DFT results

- CdPb7Te8 (R3m): DFT (r2SCAN) hole conductivity effective mass (directional harmonic mean) 0.692 m_0
- WAlS4 (Cmmm): BEEF-vdW mean atomic volume 19.5 Å³/atom
- C4H10Se (P1): TM electron band mass 1.01 m_0
- Cd5ZnS3Te3 (Cm): Stillinger-Weber (force field) bulk modulus B_0 53 GPa
- MgCr5S8 (F-43m): WC (remark: doubtful: it includes the strain energy of another functional's geometry) formation energy from the elements -0.88 eV atom⁻¹
- YScO3 (Pnma), -2% uniaxial strain along [001]: HSE12s calculated band gap 6.76 eV; vs lab value: YScO3 (phase not stated): band gap = 5.8 eV (film, co-sputtered on Ge)
- 87R-silicon carbide (R3m), +2.4% biaxial strain parallel to (0001), zero out-of-plane strain: DFT (PBEsol) energy relative to the unstrained structure 21.40 meV per atom, mean in-plane stress σ_∥ (positive = tensile) 13.12 GPa
- scandium disilicide (P6/mmm): DFT (LDA) formation energy from the elements -0.47 eV atom⁻¹
- Ba3SrSn2O6 (P-3m1): DFT (r2SCAN) electron band mass 0.59 m_0
- La3YAu4Si4 (C2/m): r2SCAN+SOC calculated band gap 0.00 eV
- Ga2SSeTe (Pm): N12-SX calculated band gap 1.13 eV
- Li7Ag2 (P-31m): hybrid DFT (HSE06) second-order elastic constant C33 43.22 GPa, second-order elastic constant C44 7.03 GPa, Poisson's ratio (Voigt–Reuss–Hill average) 0.332, polycrystalline longitudinal elastic wave velocity v_l 3.545 km s⁻¹, transverse sound velocity v_t of the polycrystalline aggregate 1.778 km s⁻¹, θ_D from elastic constants 227.0 K
- YbAg2 (Fd-3m): r2SCAN-L formation energy from the elements -0.33 eV atom⁻¹
- C28H18N2O2 (P21/c), at 1.5 GPa: r2SCAN+D3(BJ) cell parameter a 20.95 Å, unit cell dimension b 6.503 Å, unit-cell parameter c 6.217 Å, ρ 1.626 g/cm3, mean nearest-neighbor separation 1.148 Å, distance from hydrogen to the closest atom in its first coordination shell 1.012 Å; vs lab value: C28H18N2O2 (P21/c): a = 21.28, b = 7.011, c = 6.54 Å (single crystal, 271 K, single-crystal X-ray diffraction, on the paper's own axes)
- Ag6Ge2O7 (P21), under uniaxial strain of -2% in the [001] direction: hybrid DFT (HSE06) calculated minimum vertical band gap 1.409 eV, energy relative to the unstrained structure 0.534 meV per atom, uniaxial tensile stress (negative in compression) -0.546 GPa
- FeGa4Al (I4/mcm): DFT (PBEsol) density of states within about 0.4 eV of the Fermi energy 0.608 states/eV per atom, spin polarization around the Fermi energy -13.84 %, largest on-site spin moment 0.431 Bohr magnetons
- Ti4Co2AgIn4 (P2/m): PBEsol+DMFT maximum PM-phase persistent d-shell moment 0.199 Bohr magnetons, largest instantaneous d-shell moment m_inst 1.655 Bohr magnetons, effective mass enhancement 1.233
- TaNb3Pt8 (Immm): AM05 density of states within about 0.4 eV of the Fermi energy 0.465 states/eV per atom
- Y4Pt3Ga (Pmm2), +1% biaxial strain in the (001) plane: r2SCAN+SOC density of states within about 0.2 eV of the Fermi energy 0.623 states/eV per atom
- zirconium disulfide (R-3m): r2SCAN+D3(BJ) bulk modulus B_0 37 GPa; vs lab value: ZrS2 (P-3m1): bulk modulus = 32.7 GPa (powder, synchrotron XRD without pressure medium)
- Hf2FeSi (Pmmn): MACE-MPA-0 (machine-learned potential) mean atomic volume 16.7 Å³/atom
- Ti2Pt6B (Fm-3m): PBEsol+DMFT maximum PM-phase persistent d-shell moment 0.639 Bohr magnetons, largest instantaneous d-shell moment m_inst 1.658 Bohr magnetons, effective mass enhancement 1.283
- BaLi4GeSi2 (P4/mmm): SevenNet-0 (machine-learned potential) (remark: doubtful: it relaxed to a cell whose proportions differ from the given one's by over 8%) mean atomic volume 21.6 Å³/atom
- C4H4N6S5 (P21/c): DFT (LDA) (remark: doubtful: it includes the strain energy of another functional's geometry) formation energy from the elements -0.07 eV atom⁻¹
- β-brass (CuZn) (Pm-3m): WC density of states within about 0.2 eV of the Fermi energy 0.244 states/eV per atom, mean Fermi speed 12.97 10⁵ m/s
- NpAsSe (P4/nmm): DFT (r2SCAN) mean atomic volume 23.2 Å³/atom
- Cu7Sn3 (C2/m), under uniaxial strain of +3% in the [001] direction: DFT (r2SCAN) (remark: doubtful: the k-mesh, or the interpolation on it, may be too coarse) energy relative to the unstrained structure 0.535 meV per atom, uniaxial tensile stress (negative in compression) 0.168 GPa
- TaPb2 (Fddd): DFT (r2SCAN) density of states within about 0.4 eV of the Fermi energy 0.506 states/eV per atom
- Ru2CoSi (F-43m), lattice parameters set to Fe2CoSi values: DFT (LDA) density of states within about 0.2 eV of the Fermi energy 1.291 states/eV per atom, mean Fermi speed 2.027 10⁵ m/s, spin polarization around the Fermi energy -39.94 %, largest on-site spin moment 1.009 Bohr magnetons
- SrCoSb (P63/mmc), lattice parameters set to SrPdSb values: hybrid DFT (HSE06) (remark: doubtful) second-order elastic constant C44 22.61 GPa, Poisson's ratio (Voigt–Reuss–Hill average) 0.272, polycrystalline longitudinal elastic wave velocity v_l 3.885 km s⁻¹, transverse sound velocity v_t of the polycrystalline aggregate 2.173 km s⁻¹, θ_D from elastic constants 238.5 K
- CaAu5Si2 (Immm): DFT (LDA) mean atomic volume 18.1 Å³/atom
- SrCr2O5 (P21/m), lattice parameters set to SrV2O5 values: TASK density of states within about 0.4 eV of the Fermi energy 0.317 states/eV per atom, spin polarization around the Fermi energy 40.50 %, largest on-site spin moment 2.343 Bohr magnetons